compound	symmetry	system	method	remark	result	measured
Ni₆BSi₂	P-62m	+0.8% [0001] uniaxial strain	PET-MAD-S 1.6 (machine-learned potential)	-	energy relative to the unstrained structure 0.130 meV atom⁻¹; σ_uniaxial (tensile > 0) 0.495 GPa	-
InFe₃	Pm-3m	-	GGA-PBE	-	volume per atom 14 Å³/atom	-
Pb₂TeS	P4/mmm	-	GGA-PBEsol	-	a-axis lattice constant 4.390 Å; c-axis lattice parameter 6.212 Å; ρ 7.964 g/cm³; ⟨dNN⟩ 3.104 Å	-
Al₂Zn₂O₅	P6₃/mmc	under biaxial strain of -2% in the (10-10) plane	GGA-PBEsol	-	calculated smallest direct gap 2.126 eV	-
PtTiSiGe	Pmn2₁	+2% [100] uniaxial strain	GGA-PBE	-	volume per atom 16 Å³/atom	-
cubic BAs	F-43m	-	HSE06@PBE	-	calculated energy band gap 1.8 eV	band gap = 1.82 eV (zincblende)
AlIn₂Cu₃O₆	C2/m	-	GGA-PBEsol	-	ΔHf -1.4 eV/atom	-
Ga₂InAs₃	P3m1	-	GGA-PBEsol	-	volume per atom 25 Å³/atom	-
Ni₂Sb₂S₃Se₃	R3	-	optB88-vdW	-	volume per atom 23 Å³/atom	-
bismuth antimonate	P-4m2	pressure: 5 GPa	DFT-LDA	-	mean density of states in a window of roughly ±0.2 eV centred on EF 0.215 states/eV per atom	-
WTaZrN₃	P3m1	pressure: 5 GPa	rVV10	-	mean density of states in a window of roughly ±0.2 eV centred on EF 0.442 states/eV per atom	-
TiZrCr₂N₄	Pmm2	-	DFT-LDA	-	total magnetic moment per atom 0.5 Bohr magnetons per atom	-
Cd4SSeTe2	Pm	-	HSE	-	calculated smallest direct gap 0.694 eV	-
PbZrBa₂O₆	P4/mmm	pressure: 8 GPa	r²SCAN	-	volume per atom 15 Å³/atom	-
SnSi₃Ge₄	R3m	under biaxial strain of -3.6% in the (10-10) plane	DFT-LDA	doubtful	energy relative to the unstrained structure 30.16 meV atom⁻¹	-
NiPdPtFe₃	Pmm2	-	PET-OMat-S (machine-learned potential)	-	G_Hill 77.88 GPa; Young's modulus (Voigt–Reuss–Hill average) 184.2 GPa; isotropic Poisson ratio (VRH) 0.183; longitudinal acoustic velocity (polycrystalline average) 4.232 km s⁻¹; vt (polycrystal) 2.637 km s⁻¹; Debye characteristic temperature from elastic data 367.6 K	-
Hf₃SrO₆	P4/mmm	-	PBE+U	-	D(EF) 0.544 states/eV per atom	-
lanthanum scandate	P2₁/m	-	GGA-PBE	doubtful	orientationally averaged effective hole mass (harmonic average) 2.346 m0	-
ZnCdMg₂O₄	Cm	-	GGA-PBEsol	doubtful: it includes the strain energy of another functional's geometry	ΔHf -2.0 eV/atom	-
Mg₃PAs	Cmme	under biaxial strain of -3% in the (100) plane	PET-OMAD-S+D3(BJ) (machine-learned potential)	-	energy relative to the unstrained structure 16.67 meV atom⁻¹; average of the two in-plane principal stresses (tension taken as positive) -4.301 GPa	-
cubic cadmium sulfide	F-43m	+2% [001] uniaxial strain	r²SCAN	-	volume per atom 25 Å³/atom	unstrained CdS (F-43m): volume = 24.81 Å³/atom (diffraction)
SnCoRu₂	Pm-3m	-	GGA-PBEsol	-	mean density of states in a window of roughly ±0.4 eV centred on EF 1.276 states/eV per atom; electron spin polarization in an energy window around EF -23.45 %; maximum local spin moment 2.021 Bohr magnetons; energy relative to the Fm-3m ordering 37.20 meV atom⁻¹	-
SnGe	P6₃mc	-	DFT-LDA	-	ρ 5.731 g/cm³; ⟨dNN⟩ 2.618 Å; a-axis lattice constant 4.269 Å; c-axis lattice parameter 7.026 Å; shortest interatomic distance involving Sn 2.618 Å	-
Na6S2O8FCl	Fm-3m	-	PBE+D4	-	calculated energy band gap 4.9 eV	-
Co4GeSn	P-6m2	at 7.5 GPa	r²SCAN	-	a-axis lattice constant 4.057 Å; c-axis lattice parameter 4.996 Å; ρ 9.956 g/cm³; ⟨dNN⟩ 2.365 Å; mean distance between the Co site and its first-shell neighbors 2.592 Å	-
Cu₂Ir	P-3m1	-4.5% equibiaxial strain in (0001), other strain components zero	CHGNet 0.3.0 (machine-learned potential)	-	energy relative to the unstrained structure 104.3 meV atom⁻¹; average of the two in-plane principal stresses (tension taken as positive) -32.10 GPa	-
barium titanate	Pm-3m	lattice fixed to that of SrTiO₃	B3LYP	-	calculated smallest direct gap 3.641 eV	unstrained BaTiO3 (Pm-3m): band gap = 3.41 eV (thermal gap from high-temperature equilibrium conductivity (above 600 C), conductivity minimum vs PO2)
bismuth telluride	-	2D sheet	HSEsol	-	electron affinity (EA) 4.6 eV	-
Ta₂YLaO₈	C2	under biaxial strain of -0.75% in the (001) plane	SevenNet-0 (machine-learned potential)	-	volume per atom 13 Å³/atom	-
SnGeSi₂O₈	P1	+3% equibiaxial strain in (001), other strain components zero	HSE06@PBE	-	calculated smallest direct gap 4.859 eV	-
magnesium oxide	P4₂/mnm	-	r²SCAN	-	bulk modulus B 117 GPa	MgO (rock salt, Fm-3m): bulk modulus = 162.8 GPa (single crystal, 300 K, Brillouin light scattering with XRD)
Ni₉Fe₂Mn	P-3m1	under biaxial strain of +3% in the (0001) plane	r²SCAN	-	total magnetic moment per atom 1.3 Bohr magnetons per atom	-